Relaxed structures from a DFT study of interstitial N in ZrSiO4 (I41/amd)

They can include metastable forms and reference structures, such as a clean host or a free molecule. Learned potentials proposed many of the starting structures, and made any amorphous part.

A periodic cell (NO168Si42Zr42, charge +3), relaxed in r2SCAN with forces of up to 0.18 eV/Å left:
253
Lattice="-13.2452 0 5.988 -6.6226 -13.2452 0 3.3113 3.3113 14.9701" pbc="T T T"
O -4.579 -8.275 0.345
Si -3.336 -4.983 0.746
O -6.626 -12.809 1.184
O -6.596 -10.362 1.182
O -9.926 -12.798 1.842
O -3.331 -6.196 1.829
O -3.323 -3.768 1.823
Si -6.617 -11.586 2.249
Zr -3.307 -1.684 2.232
Si -6.667 -4.96 2.266
O -7.919 -8.455 2.67
O -5.448 -8.22 2.724
O -1.221 -1.673 2.664
O -5.398 -1.647 2.678
O -7.841 -11.563 3.329
O -12.019 -11.542 3.347
O -5.429 -5.001 3.343
O -7.871 -4.878 3.371
Zr -10.04 -4.857 3.601
Si -6.691 -8.396 3.709
Zr -3.272 -4.982 3.718
Si -6.627 -1.611 3.731
Zr -9.921 -11.712 3.759
O -9.742 -6.979 4.078
O -3.303 -7.06 4.168
O -9.885 -2.88 4.185
O -3.323 -2.911 4.166
O -3.297 -0.489 4.153
O -9.92 -9.482 4.531
O -7.054 -7.06 4.712
O -13.521 -9.463 4.813
O -13.259 -7.049 4.822
O -6.623 -2.836 4.818
O -6.629 -0.411 4.817
O -0.003 -0.449 4.802
O -6.6 -9.481 4.887
N -11.052 -9.364 5.111
Zr -13.258 -11.567 5.236
Zr -6.601 -11.635 5.245
Si -8.657 -6.999 5.244
Zr -13.293 -4.95 5.227
Zr -6.487 -4.826 5.237
Si -3.314 -1.7 5.245
Si -9.926 -1.636 5.237
O -2.075 -4.988 5.648
O -11.138 -4.939 5.591
O -11.132 -11.738 5.682
O -17.775 -11.587 5.668
O -15.338 -11.593 5.668
O -8.701 -11.627 5.656
O -4.497 -4.976 5.653
O -8.717 -5.389 5.76
O -11.14 -8.46 6.003
O -15.413 -8.243 6.344
O -4.527 -8.237 6.296
O -11.146 -1.66 6.306
O -4.539 -1.671 6.307
O -2.095 -1.674 6.309
O -8.705 -1.64 6.304
O -8.615 -8.052 6.434
Si -16.558 -11.585 6.74
Si -9.907 -11.632 6.747
Zr -13.384 -8.269 6.711
Si -3.271 -4.983 6.74
Zr -13.244 -1.652 6.734
Si -10.051 -5.02 6.768
Zr -6.623 -1.603 6.752
Zr -6.509 -8.379 6.886
O -13.211 -10.353 7.133
O -13.215 -6.191 7.143
O -6.528 -6.206 7.103
O -13.238 -3.757 7.139
O -6.652 -3.764 7.13
O -6.62 -10.412 7.195
O 0.002 0.408 7.16
O -6.634 0.459 7.161
O -9.919 -10.345 7.747
O -16.564 -10.361 7.811
O -10.115 -6.25 7.803
O -3.299 -6.203 7.805
O -9.873 -3.776 7.753
O -3.306 -3.759 7.798
O -9.934 0.44 7.812
O -3.27 0.43 7.846
Si -13.231 -11.563 8.229
Si -13.23 -4.969 8.219
Si -6.614 -5.001 8.206
Zr -3.308 -1.67 8.239
Zr -9.936 -1.646 8.218
Zr -16.585 -8.282 8.256
Zr -9.874 -8.309 8.294
Zr -3.243 -8.282 8.255
Si 0.003 1.601 8.259
O -14.457 -8.277 8.644
O -11.997 -8.296 8.555
O -12.024 -1.672 8.646
O -5.41 -1.652 8.644
O -7.845 -1.648 8.642
O -7.791 -8.315 8.72
O -5.363 -8.316 8.704
O -1.228 -1.669 8.653
O -18.65 -11.582 9.319
O -14.455 -11.556 9.294
O -12.004 -11.579 9.29
O -14.453 -4.984 9.284
O -7.856 -5.045 9.251
O -5.409 -4.967 9.289
O -12.012 -4.939 9.292
O -1.218 1.642 9.322
O 1.224 1.63 9.319
Zr -16.545 -11.594 9.73
Si -13.195 -8.281 9.681
Zr -9.933 -4.972 9.745
Zr -3.316 -4.972 9.731
Si -13.243 -1.674 9.72
Si -6.628 -1.653 9.72
Si -0.01 -1.663 9.727
Si -6.575 -8.299 9.798
Zr -3.301 1.628 9.753
O -9.936 -2.884 10.123
O -3.323 -2.883 10.147
O -9.945 -0.441 10.136
O -16.567 -9.494 10.154
O -9.907 -9.504 10.151
O -9.899 -7.082 10.152
O -3.303 -7.063 10.162
O -3.32 -0.448 10.162
O -13.194 -9.491 10.765
O -13.186 -7.061 10.755
O -6.584 -7.063 10.832
O -13.248 -2.89 10.794
O -6.639 -2.881 10.778
O -6.625 -0.429 10.787
O -0.011 -0.445 10.803
O -6.586 -9.515 10.853
Zr -13.236 -11.579 11.216
Si -16.532 -8.279 11.228
Si -9.899 -8.293 11.243
Si -3.3 -8.28 11.241
Zr -13.23 -4.976 11.215
Zr -6.622 -4.966 11.217
Si -9.946 -1.665 11.204
Si -3.327 -1.67 11.229
Zr 0.009 1.642 11.251
O -15.333 -11.577 11.639
O -11.142 -4.981 11.637
O -8.714 -4.971 11.631
O -4.545 -4.962 11.648
O -17.772 -11.588 11.653
O -2.109 -4.961 11.653
O -4.522 1.657 11.652
O -2.088 1.65 11.663
O 2.102 1.66 11.655
O -15.314 -8.287 12.293
O -11.125 -8.285 12.299
O -8.685 -8.29 12.316
O -4.517 -8.282 12.321
O -11.164 -1.668 12.279
O -8.727 -1.66 12.271
O -4.548 -1.667 12.296
O -2.112 -1.666 12.306
Si -16.546 -11.582 12.721
Zr -13.209 -8.278 12.699
Si -9.927 -4.972 12.716
Si -3.33 -4.961 12.724
Zr -13.25 -1.683 12.72
Zr -0.034 -1.659 12.719
Zr -6.641 -1.639 12.693
Si -3.308 1.655 12.734
Zr -6.602 -8.277 12.77
O -13.236 -10.356 13.129
O -13.246 -6.197 13.127
O -13.254 -3.764 13.135
O -6.648 -3.731 13.135
O -6.626 0.451 13.135
O -6.616 -10.367 13.181
O -6.639 -6.173 13.152
O -0.004 0.429 13.157
O -16.562 -10.357 13.789
O -9.922 -10.37 13.808
O -9.925 -6.187 13.793
O -3.334 -6.177 13.803
O -9.938 -3.75 13.782
O -3.336 -3.746 13.808
O -9.927 0.444 13.789
O -3.316 0.435 13.806
Zr -9.914 -8.278 14.235
Zr -3.302 -8.277 14.23
Si -13.259 -4.982 14.207
Si -6.652 -4.945 14.204
Zr -9.955 -1.65 14.191
Zr -3.334 -1.65 14.222
Si 0.001 1.647 14.232
Si -6.621 1.673 14.206
O -14.435 -8.265 14.642
O -12.001 -8.267 14.641
O -12.037 -1.668 14.638
O -7.87 -1.626 14.602
O -5.421 -1.626 14.624
O -7.829 -8.237 14.686
O -5.395 -8.229 14.694
O -1.249 -1.673 14.656
O -14.475 -4.98 15.286
O -12.038 -4.976 15.273
O -7.86 -4.948 15.303
O -5.444 -4.939 15.297
O -1.216 1.642 15.309
O 1.22 1.638 15.304
O -7.84 1.688 15.281
O -5.404 1.675 15.287
Si -13.216 -8.254 15.714
Zr -9.973 -4.962 15.698
Zr -3.343 -4.971 15.696
Si -6.655 -1.616 15.659
Zr -9.932 1.655 15.717
Zr -3.31 1.661 15.718
Si -6.617 -8.235 15.766
O -9.945 -2.878 16.123
O -9.965 -0.434 16.125
O -16.528 -9.498 16.153
O -9.903 -9.488 16.157
O -9.932 -7.04 16.157
O -3.401 -2.89 16.191
O -3.318 -0.439 16.157
O -6.668 -2.833 16.739
O -6.667 -0.401 16.748
O -13.232 -9.474 16.786
O -13.228 -7.044 16.794
O -13.264 -2.88 16.788
O -6.638 -7.032 16.886
Si -9.922 -8.263 17.224
Zr -13.269 -4.96 17.208
Zr -6.666 -4.915 17.153
Si -9.992 -1.657 17.184
Zr -6.622 1.716 17.19
O -11.167 -4.905 17.594
O -8.699 1.644 17.644
O -4.536 1.671 17.636
O -8.698 -4.986 17.72
O -15.326 -8.27 18.299
O -11.148 -8.289 18.288
O -11.184 -1.663 18.284
O -8.76 -1.654 18.25
Zr -13.241 -8.261 18.718
Si -9.998 -4.951 18.708
Si -9.925 1.661 18.712
O -13.271 -6.177 19.146
O -13.277 -3.743 19.143
O -6.629 2.881 19.125
O -9.931 0.434 19.778
O -9.927 2.875 19.793
Si -13.306 -4.959 20.213
O -12.045 -1.67 20.638

A periodic cell (NO64Si16Zr16, charge +5), relaxed in r2SCAN with forces of up to 0.35 eV/Å left:
97
Lattice="6.6226 -6.6226 5.988 6.6226 6.6226 5.988 -6.6226 -6.6226 5.988" pbc="T T T"
O -1.18 -1.654 2.676
O 1.243 -1.633 2.697
Si 0.035 -1.632 3.768
Zr 3.338 1.595 3.768
O 3.329 -2.903 4.185
O 3.356 -0.47 4.166
O 0.048 -2.905 4.796
O -0.014 -0.445 4.891
Zr 0.004 -4.986 5.245
Si 3.32 -1.671 5.247
O 4.546 -5.005 5.6
O -2.047 -5.053 5.707
O -4.476 -4.985 5.726
O 2.086 -4.945 5.696
O 2.045 1.443 5.681
O 4.513 1.698 5.715
O 2.088 -1.662 6.308
O 4.523 -1.638 6.327
Si 3.36 -4.957 6.723
Zr 0.035 -1.837 6.665
Zr 6.59 -1.653 6.723
Si 3.275 1.529 6.717
Si -3.258 -5.032 6.791
Zr 6.641 4.959 6.757
O 6.592 0.433 7.133
O 0.072 -6.229 7.19
O 6.643 -6.191 7.176
O -0.051 -3.799 7.191
O 6.664 -3.75 7.166
O 6.639 2.877 7.15
O 2.894 2.851 7.734
O -3.284 -6.245 7.844
O 3.338 -6.173 7.813
O 3.357 -3.75 7.795
O -3.238 -3.813 7.861
O 3.342 0.437 7.889
Zr -3.322 -8.309 8.248
Zr 3.454 -8.162 8.24
Si 6.648 -4.968 8.238
Zr 3.305 -1.691 8.23
Si 6.594 1.651 8.205
Si 0.02 -5.021 8.274
O -1.193 -8.273 8.59
O 1.146 -1.658 8.588
O 5.373 -1.653 8.635
O 7.807 -1.606 8.618
O 1.22 -8.72 8.742
O -1.289 -1.367 8.759
O -1.198 -5.023 9.346
O 1.247 -4.977 9.329
O 5.424 -4.973 9.298
O 7.865 -4.953 9.311
O 7.817 1.578 9.287
O 5.386 1.704 9.289
Zr 3.329 -4.975 9.72
Si 6.586 -1.627 9.687
Si -0.101 -8.34 9.761
Si 0.054 -1.61 9.773
Zr 9.775 1.67 9.82
Zr 3.401 1.541 9.862
O 3.385 -9.546 10.113
O 3.248 -2.915 10.133
O 9.848 -0.44 10.133
O 3.339 -7.098 10.162
O 9.885 -2.89 10.177
O 3.254 -0.492 10.188
O -0.188 -9.571 10.797
O 0.068 -7.102 10.764
O -0.044 -2.865 10.769
O 6.633 -2.846 10.751
O 0.102 -0.393 10.822
O 6.563 -0.416 10.772
Zr 6.647 -4.902 11.127
Si 3.346 -8.349 11.225
Zr 0.016 -4.976 11.234
Si 3.263 -1.729 11.233
Si 9.89 -1.646 11.24
Zr 0.091 -11.592 11.336
O 4.601 -4.88 11.639
O 2.129 -5.041 11.701
O 2.104 -8.351 12.29
O 4.552 -8.395 12.33
O 2.077 -1.744 12.333
O 4.501 -1.74 12.279
O 11.139 -1.655 12.304
O 8.692 -1.605 12.352
Zr 6.534 -1.592 12.603
Si 3.387 -4.929 12.688
O 6.806 -3.739 13.072
O 6.21 -6.272 13.332
O 3.653 -6.28 13.7
O 3.333 -3.847 13.881
Zr 3.19 -8.433 14.226
N 5.377 -6.218 14.219
Si 7.902 -3.712 14.227
O 5.335 -5.4 15.118
O 7.876 -4.808 15.382

A periodic cell (NO168Si42Zr42, charge +5), relaxed in r2SCAN:
253
Lattice="-13.2452 0 5.988 -6.6226 -13.2452 0 3.3113 3.3113 14.9701" pbc="T T T"
O -4.56 -8.277 0.356
Si -3.343 -5.011 0.741
O -6.629 -12.813 1.175
O -6.594 -10.364 1.173
O -9.903 -12.826 1.811
O -3.318 -6.228 1.82
O -3.334 -3.797 1.822
Si -6.607 -11.591 2.235
Zr -3.321 -1.729 2.215
Si -6.676 -4.983 2.262
O -7.938 -8.485 2.675
O -5.463 -8.23 2.725
O -5.404 -1.677 2.678
O -1.245 -1.669 2.672
O -7.841 -11.575 3.306
O -5.437 -5.025 3.339
O -12.008 -11.674 3.366
O -7.881 -4.914 3.371
Zr -10.046 -4.869 3.603
Zr -9.89 -11.77 3.662
Si -6.707 -8.415 3.708
Zr -3.277 -4.998 3.724
Si -6.633 -1.665 3.725
O -9.772 -7.033 4.086
O -3.326 -7.071 4.171
O -9.899 -2.896 4.189
O -3.327 -2.915 4.156
O -3.364 -0.473 4.193
O -10.354 -9.559 4.342
O -12.919 -9.551 4.709
O -7.072 -7.086 4.72
O -6.641 -2.875 4.821
O -6.62 -0.463 4.826
O -0.028 -0.447 4.798
O -6.623 -9.502 4.882
O -13.231 -7.115 4.887
Zr -13.37 -11.703 5.241
Zr -6.598 -11.648 5.244
N -11.189 -9.506 5.232
Si -8.676 -7.013 5.242
Zr -13.304 -4.936 5.229
Zr -6.492 -4.862 5.233
Si -3.331 -1.72 5.249
Si -9.936 -1.648 5.238
O -8.776 -11.568 5.596
O -11.157 -4.959 5.595
O -17.798 -11.597 5.659
O -15.372 -11.577 5.665
O -4.506 -4.987 5.654
O -2.083 -4.993 5.652
O -11.216 -11.288 5.765
O -8.738 -5.408 5.755
O -11.227 -8.685 6.135
O -15.371 -8.33 6.296
O -4.552 -8.251 6.291
O -11.155 -1.671 6.308
O -4.56 -1.704 6.304
O -2.112 -1.679 6.308
O -8.71 -1.645 6.303
O -8.692 -8.111 6.396
Si -16.599 -11.588 6.745
Si -3.279 -4.991 6.742
Zr -13.255 -1.651 6.731
Si -9.872 -11.53 6.78
Zr -13.424 -8.225 6.83
Si -10.066 -5.03 6.771
Zr -6.637 -1.662 6.772
Zr -6.525 -8.395 6.875
O -13.326 -10.344 7.116
O -6.56 -6.232 7.097
O -13.249 -3.755 7.14
O -6.666 -3.792 7.128
O -0.038 0.408 7.145
O -6.609 0.461 7.14
O -6.663 -10.424 7.192
O -13.229 -6.182 7.174
O -16.588 -10.366 7.814
O -9.837 -10.303 7.817
O -10.138 -6.269 7.799
O -3.308 -6.208 7.806
O -9.882 -3.787 7.753
O -3.315 -3.763 7.797
O -9.945 0.433 7.804
O -3.365 0.455 7.755
Si -13.253 -11.554 8.22
Si -6.63 -5.028 8.205
Si -13.239 -4.946 8.24
Zr -9.953 -1.653 8.218
Zr -3.319 -1.679 8.227
Zr -16.617 -8.298 8.274
Zr -3.255 -8.29 8.256
Si -0.021 1.588 8.26
Zr -9.852 -8.278 8.371
O -12.027 -8.297 8.589
O -12.044 -1.677 8.646
O -7.854 -1.653 8.636
O -5.424 -1.661 8.635
O -14.482 -8.251 8.682
O -7.794 -8.3 8.713
O -5.375 -8.336 8.69
O -1.241 -1.668 8.653
O -7.872 -5.062 9.249
O -18.656 -11.588 9.32
O -14.469 -11.579 9.29
O -12.016 -11.538 9.267
O -14.463 -4.976 9.298
O -5.419 -4.988 9.28
O -12.017 -4.932 9.304
O -1.248 1.608 9.318
O 1.203 1.618 9.313
Zr -16.553 -11.606 9.736
Si -13.213 -8.277 9.727
Zr -3.32 -4.977 9.726
Si -13.262 -1.678 9.722
Si -6.638 -1.656 9.718
Si -0.019 -1.673 9.726
Si -6.575 -8.309 9.794
Zr -9.941 -4.958 9.758
Zr -3.321 1.631 9.775
O -9.945 -2.883 10.122
O -3.332 -2.882 10.135
O -9.958 -0.446 10.132
O -3.334 -0.446 10.131
O -16.582 -9.502 10.156
O -9.921 -9.497 10.186
O -9.905 -7.078 10.179
O -3.316 -7.072 10.156
O -13.224 -9.496 10.787
O -6.609 -9.53 10.842
O -13.199 -7.056 10.786
O -6.589 -7.075 10.826
O -13.261 -2.889 10.802
O -6.649 -2.885 10.769
O -0.015 -0.46 10.806
O -6.63 -0.429 10.778
Zr -13.254 -11.586 11.225
Si -16.548 -8.288 11.235
Si -3.321 -8.29 11.23
Zr -13.235 -4.972 11.238
Zr -6.622 -4.974 11.203
Si -9.955 -1.665 11.207
Si -3.336 -1.666 11.213
Zr -0.002 1.626 11.25
Si -9.916 -8.287 11.277
O -15.35 -11.585 11.638
O -11.144 -4.983 11.644
O -8.716 -4.974 11.634
O -4.542 -4.966 11.635
O -2.104 -4.969 11.647
O -4.535 1.649 11.649
O 2.09 1.647 11.65
O -17.789 -11.597 11.658
O -2.104 1.641 11.663
O -15.333 -8.29 12.301
O -11.143 -8.281 12.323
O -8.698 -8.289 12.335
O -4.532 -8.295 12.313
O -11.176 -1.667 12.279
O -8.736 -1.663 12.271
O -4.553 -1.66 12.283
O -2.12 -1.663 12.291
Zr -13.227 -8.28 12.725
Si -9.928 -4.98 12.72
Si -3.329 -4.967 12.713
Zr -13.259 -1.692 12.723
Zr -0.046 -1.669 12.714
Zr -6.647 -1.644 12.685
Si -3.322 1.648 12.737
Si -9.936 1.655 12.725
Zr -6.614 -8.292 12.756
O -13.246 -10.362 13.137
O -13.241 -6.198 13.149
O -6.628 -6.186 13.131
O -6.635 -3.736 13.112
O -6.641 0.446 13.133
O -6.624 -10.382 13.177
O -13.248 -3.768 13.153
O -0.011 0.413 13.154
O -16.577 -10.364 13.789
O -9.937 -10.379 13.812
O -9.929 -6.193 13.804
O -3.327 -6.183 13.794
O -9.943 -3.759 13.787
O -3.328 -3.754 13.799
O -9.941 0.435 13.792
O -3.328 0.428 13.809
Zr -9.924 -8.291 14.247
Zr -3.322 -8.287 14.215
Si -13.251 -4.985 14.229
Si -6.641 -4.954 14.168
Zr -9.966 -1.656 14.191
Zr -3.342 -1.657 14.211
Si -0.009 1.632 14.227
Si -6.635 1.663 14.209
O -14.443 -8.276 14.649
O -12.051 -1.667 14.632
O -7.879 -1.64 14.605
O -5.426 -1.624 14.613
O -12.005 -8.266 14.66
O -7.838 -8.261 14.68
O -5.399 -8.234 14.676
O -1.254 -1.692 14.651
O -14.473 -4.984 15.298
O -12.033 -4.985 15.311
O -7.847 -4.954 15.263
O -5.432 -4.942 15.267
O -1.225 1.624 15.309
O 1.21 1.611 15.302
O -7.853 1.677 15.286
O -5.419 1.661 15.293
Si -6.657 -1.609 15.65
Si -13.226 -8.262 15.721
Si -6.62 -8.25 15.739
Zr -9.961 -4.974 15.677
Zr -3.332 -4.979 15.676
Zr -9.946 1.644 15.715
Zr -3.326 1.641 15.715
O -16.544 -9.51 16.147
O -9.987 -2.9 16.128
O -9.97 -0.45 16.131
O -9.934 -9.503 16.165
O -9.884 -7.047 16.191
O -3.409 -2.912 16.185
O -3.331 -0.457 16.159
O -6.644 -2.828 16.732
O -13.237 -9.48 16.797
O -13.241 -7.055 16.806
O -13.257 -2.894 16.789
O -6.678 -0.409 16.754
O -6.646 -7.056 16.869
Zr -6.633 -4.885 17.078
Si -9.909 -8.288 17.237
Zr -13.274 -4.971 17.221
Si -10.002 -1.673 17.185
Zr -6.636 1.703 17.189
O -8.653 -4.854 17.629
O -8.708 1.637 17.645
O -4.546 1.654 17.643
O -11.138 -5.016 17.696
O -15.346 -8.285 18.29
O -11.138 -8.256 18.319
O -11.183 -1.69 18.3
O -8.767 -1.695 18.253
Zr -13.29 -8.277 18.701
Si -9.877 -4.888 18.666
Si -9.937 1.653 18.707
O -13.286 -6.2 19.148
O -13.272 -3.76 19.145
O -6.628 2.874 19.13
O -9.937 0.423 19.773
O -9.942 2.863 19.792
Si -13.307 -4.978 20.207
O -12.046 -1.694 20.641

A periodic cell (NO64Si16Zr16, charge +5), relaxed in HSE06 with forces of up to 0.17 eV/Å left:
97
Lattice="6.6226 -6.6226 5.988 6.6226 6.6226 5.988 -6.6226 -6.6226 5.988" pbc="T T T"
N 0.892 0.217 2.386
O -1.173 -1.71 2.57
O 1.177 -1.023 2.798
O 1.219 1.163 3.034
Zr 3.49 1.644 3.724
Si -0.24 -1.596 3.847
O 3.413 -0.438 4.142
O 3.324 -2.852 4.15
O 0.068 -2.84 4.763
O -0.221 -0.368 4.853
Zr -0.011 -4.973 5.219
Si 3.347 -1.639 5.244
O 2.079 1.617 5.545
O 4.593 -5.15 5.648
O -2.106 -4.948 5.628
O 4.539 1.681 5.646
O -4.571 -4.985 5.691
O 2.129 -4.923 5.684
O 2.097 -1.63 6.309
O 4.545 -1.604 6.354
Zr 6.703 -1.586 6.598
Zr 6.548 4.755 6.565
Si 3.367 -5.088 6.688
Si -3.308 -4.987 6.719
Si 3.265 1.673 6.671
Zr -0.027 -1.648 6.765
O 0.023 -6.171 7.103
O 0.014 -3.733 7.124
O 6.416 -3.707 7.064
O 6.556 0.407 7.156
O 6.693 2.829 7.154
O 6.878 -6.353 7.35
O 3.725 -3.765 7.72
O -3.256 -6.232 7.775
O -3.337 -3.81 7.844
O 3.285 0.47 7.789
O 3.264 2.877 7.755
O 3.32 -6.184 7.857
Zr -3.121 -8.316 8.219
Zr 3.291 -8.314 8.188
Si 0.052 -4.957 8.181
Si 5.328 -3.684 8.222
Zr 3.169 -1.513 8.224
Si 6.616 1.61 8.244
O -1.145 -8.256 8.595
O 1.259 -8.245 8.603
O -1.237 -1.625 8.645
O 1.173 -1.625 8.638
O 7.798 -1.636 8.567
O 5.389 -2.082 8.741
O -1.148 -4.993 9.289
O 1.262 -4.935 9.263
O 7.822 1.616 9.327
O 5.39 1.664 9.294
O 5.372 -4.764 9.39
Si 0.064 -8.251 9.672
Si 6.716 -1.704 9.745
Si -0.04 -1.613 9.721
Zr 9.922 1.628 9.727
Zr 3.313 1.662 9.72
Zr 3.237 -5.062 9.854
O 3.331 -9.516 10.105
O 3.196 -2.9 10.11
O 9.907 -2.897 10.119
O 3.296 -0.467 10.139
O 9.89 -0.461 10.118
O 3.386 -7.104 10.162
O 0.039 -9.46 10.742
O -0.035 -2.896 10.741
O 6.558 -0.467 10.749
O 0.056 -7.041 10.751
O 6.808 -2.919 10.796
O 0 -0.446 10.853
Zr 0.011 -11.51 11.13
Si 3.342 -8.336 11.215
Zr -0.002 -4.998 11.2
Si 3.265 -1.706 11.223
Si 9.911 -1.674 11.184
Zr 6.537 -4.924 11.359
O 2.057 -5.037 11.673
O 4.477 -4.948 11.704
O 4.538 -8.367 12.306
O 2.115 -8.316 12.267
O 4.533 -1.743 12.257
O 11.141 -1.675 12.252
O 8.721 -1.627 12.281
O 2.073 -1.695 12.36
Zr 6.657 -1.63 12.683
Si 3.261 -4.983 12.774
O 6.612 -3.735 13.146
O 6.62 -6.162 13.162
O 3.295 -6.204 13.822
O 3.239 -3.76 13.835
Zr 3.308 -8.301 14.213
Si 6.619 -4.945 14.23
O 7.834 -4.952 15.299
O 5.407 -4.921 15.299

A periodic cell (NO64Si16Zr16, charge +4, net moment 1 μB), relaxed in HSE06 with forces of up to 0.16 eV/Å left:
97
Lattice="6.6226 -6.6226 5.988 6.6226 6.6226 5.988 -6.6226 -6.6226 5.988" pbc="T T T"
O -1.173 -1.631 2.688
O 1.229 -1.64 2.708
Si 0.031 -1.627 3.796
Zr 3.33 1.618 3.76
O 3.316 -2.912 4.171
O 3.343 -0.477 4.166
O 0.011 -2.897 4.824
O -0.01 -0.444 4.925
Zr 0.008 -4.985 5.244
Si 3.307 -1.686 5.245
O 4.548 -5.004 5.563
O -4.479 -5.01 5.729
O -2.06 -5.044 5.709
O 2.095 -4.979 5.666
O 2.036 1.459 5.664
O 4.504 1.685 5.706
O 2.08 -1.676 6.318
O 4.515 -1.649 6.323
Si 3.365 -4.961 6.692
Zr 0.001 -1.853 6.734
Zr 6.609 -1.662 6.73
Si 3.262 1.528 6.704
Zr 6.648 4.943 6.746
Si -3.267 -5.014 6.804
O 6.605 0.436 7.129
O 0.05 -6.244 7.185
O 6.631 -6.199 7.167
O -0.024 -3.834 7.16
O 6.64 -3.772 7.162
O 6.616 2.871 7.167
O 2.905 2.86 7.72
O 3.36 -6.165 7.801
O 3.354 -3.764 7.781
O -3.278 -6.229 7.859
O -3.261 -3.792 7.859
O 3.317 0.444 7.882
Zr 3.463 -8.151 8.239
Si 6.632 -4.981 8.239
Zr 3.307 -1.697 8.218
Si 6.579 1.642 8.212
Zr -3.327 -8.31 8.259
Si 0.01 -5.034 8.265
O -1.186 -8.293 8.596
O 1.189 -1.697 8.623
O 5.385 -1.646 8.62
O 7.821 -1.636 8.618
O -1.229 -1.669 8.688
O 1.229 -8.707 8.758
O -1.195 -5.011 9.349
O 1.24 -4.997 9.309
O 5.415 -4.984 9.312
O 7.842 -4.972 9.315
O 7.777 1.614 9.319
O 5.368 1.68 9.291
Zr 3.311 -4.967 9.731
Si 6.6 -1.638 9.674
Zr 9.76 1.628 9.74
Si -0.102 -8.35 9.774
Si 0.016 -1.682 9.75
Zr 3.392 1.542 9.874
O 3.407 -9.536 10.111
O 3.306 -7.094 10.14
O 3.293 -2.911 10.134
O 9.922 -0.459 10.145
O 9.864 -2.9 10.193
O 3.27 -0.492 10.181
O -0.175 -9.577 10.812
O 0.056 -7.11 10.772
O 0.012 -2.88 10.831
O 6.602 -2.849 10.751
O 0.027 -0.412 10.769
O 6.572 -0.429 10.767
Zr 6.625 -4.906 11.122
Si 3.33 -8.335 11.218
Zr 0.016 -4.974 11.233
Si 3.269 -1.724 11.233
Si 9.901 -1.663 11.249
Zr 0.086 -11.611 11.342
O 2.112 -4.969 11.631
O 4.583 -4.979 11.705
O 2.091 -8.378 12.271
O 4.534 -8.307 12.322
O 2.082 -1.706 12.332
O 4.5 -1.718 12.285
O 11.142 -1.684 12.326
O 8.7 -1.589 12.355
Zr 6.534 -1.599 12.592
Si 3.306 -4.978 12.717
O 6.838 -3.715 13.069
O 6.511 -6.201 13.471
O 3.282 -6.221 13.779
O 3.309 -3.805 13.844
Zr 3.265 -8.345 14.226
N 5.578 -6.04 14.197
Si 7.932 -3.682 14.228
O 5.413 -5.19 15.015
O 7.901 -4.77 15.391

A periodic cell (NO64Si16Zr16, charge +3), relaxed in HSE06 with forces of up to 0.20 eV/Å left:
97
Lattice="6.6226 -6.6226 5.988 6.6226 6.6226 5.988 -6.6226 -6.6226 5.988" pbc="T T T"
O -1.176 -1.65 2.616
O 1.263 -1.81 2.673
Si 0.024 -1.634 3.723
Zr 3.411 1.622 3.694
O 3.305 -0.46 4.138
O 3.41 -2.901 4.202
O -0.023 -2.86 4.808
O -0.006 -0.441 4.85
Zr -0.015 -4.944 5.217
Si 3.349 -1.658 5.244
O -2.097 -4.974 5.64
O -4.529 -4.922 5.638
O 2.077 1.635 5.56
O 4.519 1.647 5.626
O 4.595 -5.162 5.656
O 2.126 -4.925 5.678
O 2.109 -1.684 6.323
O 4.546 -1.554 6.349
Zr 6.712 -1.577 6.581
Si 3.362 -5.079 6.68
Si -3.312 -4.981 6.72
Zr -0.029 -1.665 6.712
Si 3.27 1.681 6.672
Zr 6.646 4.835 6.729
O 0.022 -6.176 7.115
O 0.002 -3.741 7.142
O 6.365 -3.664 7.056
O 6.621 2.813 7.128
O 6.57 0.4 7.163
O 7.004 -6.187 7.288
O 3.702 -3.728 7.681
O -3.292 -6.213 7.785
O -3.295 -3.784 7.823
O 3.267 0.478 7.783
O 3.286 2.882 7.758
O 3.286 -6.154 7.866
Zr -3.287 -8.323 8.214
Zr 3.338 -8.297 8.199
Si 0.019 -4.967 8.195
Si 5.289 -3.642 8.219
Zr 3.153 -1.502 8.217
Si 6.619 1.62 8.239
N 7.12 -6.121 8.526
O -1.193 -8.255 8.6
O 1.247 -8.263 8.604
O 7.807 -1.648 8.574
O -1.233 -1.629 8.676
O 1.174 -1.62 8.65
O 5.384 -2.054 8.75
O 7.762 -5.164 8.997
O -1.188 -4.991 9.295
O 1.229 -4.92 9.281
O 5.393 1.646 9.292
O 7.83 1.632 9.317
O 5.283 -4.716 9.387
Si 0.028 -8.255 9.657
Zr 9.933 1.632 9.721
Zr 3.321 1.681 9.722
Si 6.73 -1.711 9.758
Si -0.03 -1.617 9.758
Zr 3.213 -5.06 9.866
O 3.356 -9.508 10.107
O 3.21 -2.894 10.083
O 9.921 -2.903 10.133
O 3.322 -0.453 10.117
O 9.907 -0.468 10.134
O 3.35 -7.09 10.164
O 0.029 -9.465 10.737
O 0.049 -7.037 10.745
O -0.012 -2.876 10.794
O 6.797 -2.938 10.794
O 6.58 -0.47 10.754
O 0.023 -0.427 10.873
Zr 0.032 -11.538 11.16
Si 3.355 -8.325 11.212
Zr -0.025 -4.959 11.213
Si 3.306 -1.698 11.191
Si 9.944 -1.679 11.211
Zr 6.576 -4.986 11.296
O 2.06 -5.022 11.685
O 4.493 -5.006 11.692
O 4.545 -1.737 12.24
O 2.118 -8.325 12.257
O 4.536 -8.314 12.317
O 2.105 -1.687 12.29
O 11.169 -1.663 12.285
O 8.736 -1.635 12.293
Zr 6.639 -1.65 12.703
Si 3.283 -5.004 12.769
O 6.622 -6.179 13.143
O 6.614 -3.761 13.128
O 3.29 -6.221 13.824
O 3.301 -3.785 13.827
Zr 3.324 -8.305 14.224
Si 6.621 -4.963 14.218
O 5.418 -4.961 15.303
O 7.841 -4.96 15.288
